Computed values

ScYN$_2$ (R-3m, No. 166) was studied in PET-MAD-S 1.6 (machine-learned potential), where its V/N equals 13.0 Å³/atom.
Ti2PtPdSi4 (Pm) (-1% uniaxial strain along [010]) was studied in GGA-PBE, where its V/N equals 14.9 Å³/atom.
Within GGA-PBE, YScO3 (Pnma) is found to have a V/N of 12.5 Å³/atom.
Within GGA-PBEsol, KLiMn$_3$O$_6$ (C2, No. 5) (pressure: 12 GPa) is found to have a V/N of 10.3 Å³/atom.
Within Stillinger-Weber (force field), Hg2SSe (P3m1) (+1.2% biaxial strain in the (0001) plane) is found to have a V/N of 26.9 Å³/atom.
Zr$_3$Ge$_3$N$_8$ (R3, No. 146) (ε$_{biax}$ = +2% in the (0001) plane) was studied in GGA-PBEsol, where its V/N equals 12.9 Å³/atom.
Within GGA-PBEsol, ordered Ga$_{0.5}$Sc$_{0.5}$N (P3m1, No. 156) is found to have a V/N of 10.3 Å³/atom.
BaCaTi$_2$O$_6$ (P4/mmm, No. 123) (P4/mmm site ordering, fraction of unlike pairs = 33%) was studied in r²SCAN, where its V/N equals 12.1 Å³/atom.
As measured, LiF (Fm-3m) has a volume of 8.17 Å³/atom (diffraction). zinc-blende LiF (F-43m, No. 216) was studied in LDA, where its V/N equals 9.7 Å³/atom.
LiNbSe3 (R3c) was studied in SevenNet-0+D3(BJ) (machine-learned potential), where its V/N equals 21.1 Å³/atom.
Within GGA-PBEsol, Pb$_2$ZnH$_6$ (I4/mmm, No. 139) is found to have a V/N of 11.2 Å³/atom.
Within GGA-PBE, FePt$_2$Ni (P4/mmm, No. 123) is found to have a V/N of 13.7 Å³/atom.
Within LDA, PtInAl (F-43m, No. 216) (ε$_{biax}$ = +3.6% in the (001) plane) is found to have a V/N of 19.8 Å³/atom.
In$_3$Te$_2$S (I4/mmm, No. 139) (pressure: 3 GPa) was studied in MACE-MPA-0 (machine-learned potential), where its V/N equals 27.0 Å³/atom.
Within GGA-PBE, Pt3Bi2Se2 (I213) is found to have a V/N of 23.3 Å³/atom.
Within MACE-MPA-0 (machine-learned potential), TiTaSiGe (Pmmm) is found to have a V/N of 16.0 Å³/atom.
Within GGA-PBEsol, PtPdAuCd (P2/m, No. 10) (ε$_{biax}$ = +1.5% in the (001) plane) is found to have a V/N of 16.4 Å³/atom.
When unstrained CoFe (Pm-3m) is measured, the volume is 11.66 Å³/atom (diffraction). B2 CoFe (Pm-3m) (-3% uniaxial strain along [110]) was studied in CHGNet 0.3.0 (machine-learned potential), where its V/N equals 11.4 Å³/atom.
When Ni (Fm-3m) at ambient pressure is measured, the volume is 10.94 Å³/atom (293 K, diffraction). Ni (I4/mmm) (at 4 GPa) was studied in LDA, where its V/N equals 10.0 Å³/atom.
Within GGA-PBE, CuMnSb (I-4m2, No. 119) is found to have a V/N of 18.8 Å³/atom.
Experimentally, unstrained NiMn (P4/mmm) has a volume of 11.89 Å³/atom (diffraction). Within MACE-MPA-0 (machine-learned potential), NiMn (R-3m, No. 166) (ε$_{biax}$ = -1.5% in the (0001) plane) is found to have a V/N of 11.1 Å³/atom.
Experimentally, unstrained Te (P3121) has a volume of 34.00 Å³/atom (diffraction). Within LDA, trigonal Te (ε$_{biax}$ = +1.5% in the (0001) plane) is found to have a V/N of 31.6 Å³/atom.
Within GGA-PBE, CoNiZnSn (P4mm, No. 99) (ε$_{biax}$ = +1.2% in the (001) plane) is found to have a V/N of 14.0 Å³/atom.
Within PET-MAD-S 1.6 (machine-learned potential), La3Ag (P63/mmc) (remark: doubtful: it relaxed to a cell whose proportions differ from the given one's by over 8%) is found to have a V/N of 29.6 Å³/atom.
Pd$_5$NiSi$_3$ (Amm2, No. 38) was studied in MACE-MPA-0 (machine-learned potential), where its V/N equals 14.0 Å³/atom.
ordered Ge$_{0.5}$Si$_{0.5}$O$_2$ (Cmmm, No. 65) (uniaxial strain ε = +0.8% along [100]) was studied in revPBE+D3(BJ), where its V/N equals 8.7 Å³/atom.
MgCdZn$_2$Te$_4$ (Cm, No. 8) was studied in GGA-PBEsol, where its V/N equals 30.8 Å³/atom.
Pb$_3$Ti$_2$SnO$_9$ (Pm, No. 6) was studied in GGA-PBEsol, where its V/N equals 12.9 Å³/atom.
Experiment gives unstrained Fe3PO7 (R3m) a volume of 11.54 Å³/atom (diffraction). grattarolaite (Fe$_3$PO$_7$) (ε$_{biax}$ = +2.4% in the (0001) plane) was studied in PET-OMat-S (machine-learned potential) (remark: not the ground state), where its V/N equals 12.4 Å³/atom.
NbCd (Pmma, No. 51) was studied in r²SCAN, where its V/N equals 19.1 Å³/atom.
Within PET-OMat-S+D3(BJ) (machine-learned potential), In$_2$Ga$_2$Se$_3$Te (P3m1, No. 156) is found to have a V/N of 28.3 Å³/atom.
When NaAlMo2O8 (C2/c) at ambient pressure is measured, the volume is 14.07 Å³/atom (diffraction). NaAlMo$_2$O$_8$ (P-3m1, No. 164) (pressure: 1.5 GPa) was studied in PET-OMAD-S (machine-learned potential), where its V/N equals 13.7 Å³/atom.